GGA-PBEsol predicts that hafnium tungsten titanium silicide (HfWTi2Si4) (Pmm2) has a density of states within about 0.2 eV of the Fermi level of 0.473 states/eV per atom, a shear modulus (Hill average) of 73.66 GPa, a Young's modulus (Hill average) of 191.6 GPa, a Poisson's ratio (Hill average) of 0.300, a longitudinal speed of sound in a polycrystal of 5.755 km/s and a transverse speed of sound in a polycrystal of 3.074 km/s.

r2SCAN meta-GGA gives intermetallic Hf8NiCo3 (P4/mmm) a formation energy of -0.26 eV per atom.

OFR2 predicts that TaMoSi2C4 (P3m1) (P3m1 configuration, 30% heteroatomic pairs) has a density of states within about 0.4 eV of the Fermi level of 0.423 states/eV per atom.

BEEF-vdW predicts that ruthenium cadmium phosphide (Ru6Cd5P) (Immm) has a magnetic moment of 0.24 μB per atom.

HSE06 hybrid DFT gives silicon monotelluride (Cmc2_1) (uniaxial [001] strain of +0.75%) a computed smallest direct gap of 0.909 eV.

HSE06 hybrid DFT gives rhombohedral lanthanum gallium oxide (R-3c) a lattice constant a of 5.532 Å, a lattice constant c of 13.32 Å, a density of 7.239 g/cm³, a mean distance to the nearest neighbour of 2.064 Å, a shortest distance from Ga to its first shell of neighbours of 1.978 Å and a longest distance from Ga to its first shell of neighbours of 1.978 Å. In the lab, it shows a = 5.579, c = 13.54 Å (high-temperature, LaAlO3 type, high-temperature phase, hexagonal axes). In the lab, LaGaO3 (perovskite, Pnma) shows a density of 7.208 g/cm³ (from unit-cell volume).

r2SCAN meta-GGA predicts that Cs2AgBiCl6 double perovskite (Fm-3m) (-2.25% biaxial strain in the (001) plane, other dimensions held) has a hole mass (harmonic mean over directions) of 0.386 m_e, an energy relative to the unstrained cell of 8.502 meV/atom and a mean in-plane stress, positive in tension of -1.853 GPa.

HSE06 hybrid DFT predicts that lanthanum nickel antimonide (LaNiSb2) (P4/nmm) has a density of states within about 0.2 eV of the Fermi level of 0.427 states/eV per atom.

N12-SX predicts that yttrium manganese platinum phosphide (YMnPtP2) (I-4m2) has a computed band gap of 0.00 eV.

PET-MAD-S 1.6 (machine-learned potential) predicts that Hg4Cd2SeTe5 (Cm) has a bulk modulus of 40 GPa.

HISS predicts that GaAl3P2Sb2 (Amm2) has a volume of 24.2 Å³ per atom.

vdW-DF-C09 gives barium lanthanum aluminum sulfide (BaLaAlS4) (P2_1/m) (remark: doubtful: it includes the strain energy of another functional's geometry) a formation energy of -2.09 eV per atom.

PET-MAD-S 1.6 (machine-learned potential) predicts that Hg5Se4Te (R3m) has an elastic constant C44 of 10.87 GPa, a Poisson's ratio (Hill average) of 0.369, a longitudinal speed of sound in a polycrystal of 2.797 km/s, a transverse speed of sound in a polycrystal of 1.275 km/s and an elastic Debye temperature of 136.4 K.

DFT-LDA predicts that VNbCN (C2/m) (pressure: 12 GPa) has a density of states within about 0.2 eV of the Fermi level of 0.385 states/eV per atom.

r2SCAN meta-GGA predicts that manganese iron rhodium germanide (MnFeRhGe) (F-43m) has an elastic Debye temperature of 402.5 K.

GGA-PBEsol gives Zn3AsCl3 (Pm) a bulk modulus of 27 GPa.

r2SCAN meta-GGA gives FePt3Cu2 (P4/mmm) a density of 15.60 g/cm³, a mean distance to the nearest neighbour of 2.603 Å, a lattice constant a of 3.081 Å, a lattice constant c of 8.613 Å and a mean distance from the Cu site to its 14 nearest neighbours of 2.780 Å.

optB86b-vdW predicts that PuRu2Si2 (Fmmm) (remark: not the ground state) has a computed band gap of 0.00 eV.

HSE06 hybrid DFT predicts that BaHfSb2O8 (C2/m) has a mean distance from the Sb site to its 4 nearest neighbours of 1.873 Å.

r2SCAN meta-GGA predicts that Hf2NbSi2Ge (Cmmm) (remark: doubtful) has a density of states within about 0.2 eV of the Fermi level of 0.451 states/eV per atom.

MS-PBEl predicts that intermetallic CoInSn (F-43m) has a formation energy of -0.01 eV per atom.

EV93 predicts that YNaSn2S4 (P2/m) (on the lattice of YAgSn2S4) has a computed smallest direct gap of 0.960 eV.

HISS gives NiNb2S4Se2 (C2/m) (+2.4% shear strain between [001] and [010]) a density of states within about 0.2 eV of the Fermi level of 0.111 states/eV per atom.

r2SCAN meta-GGA gives Al6N3As2Bi (Cm) (remark: doubtful) a density of states within about 0.4 eV of the Fermi level of 0.193 states/eV per atom.

r2SCAN meta-GGA predicts that aluminum gallium nitride (AlGaN2) (P3m1) (P3m1 configuration, 38% heteroatomic pairs) has an energy relative to the P3m1 order with 25% unlike pairs of 0.317 meV/atom.

r2SCAN+D3(BJ) predicts that corrosive sublimate (Pnma) has a volume of 26.8 Å³ per atom. Experimentally, it has a volume of 27.37 Å³/atom (diffraction).

vdW-DF3-opt2 gives Y3Sc3RhPbSi (P-6) ((0001) plane strained biaxially by -1.2%) an energy relative to the unstrained cell of 2.365 meV/atom and a mean in-plane stress, positive in tension of -1.228 GPa.

r2SCAN meta-GGA gives rubidium copper nickel chloride (Rb2CuNiCl6) (P-3m1) (+2% (0001) biaxial strain, out-of-plane dimension fixed) (remark: doubtful: the average over energy may be far from the value at the Fermi level itself, and can even change the other way) a density of states within about 0.2 eV of the Fermi level of 0.492 states/eV per atom.

HSE06 hybrid DFT gives Mg3P2 (C2/m) (-2.4% biaxial strain in the (001) plane) a computed band gap of 2.01 eV. Measurements on unstrained Mg3P2 (Ia-3) find a band gap of 1.6 eV (approximate value).

PET-OMat-S (machine-learned potential) gives intermetallic La4Zn4InSn3 (Pm) a formation energy of -0.57 eV per atom.

MACE-MPA-0 (machine-learned potential) predicts that intermetallic Hf4WIn3 (P4/mmm) has a lowest optical phonon at the zone centre (negative if imaginary) of 50.07 cm⁻¹.

r2SCAN meta-GGA predicts that intermetallic Ca2Pd3AgGa4 (P-4m2) ((001) plane strained biaxially by -1%) has a lattice constant a of 4.149 Å, a lattice constant c of 11.05 Å, a density of 6.862 g/cm³, a mean distance to the nearest neighbour of 2.660 Å, a shortest distance from Ga to its first shell of neighbours of 2.500 Å and a longest distance from Ga to its first shell of neighbours of 2.578 Å.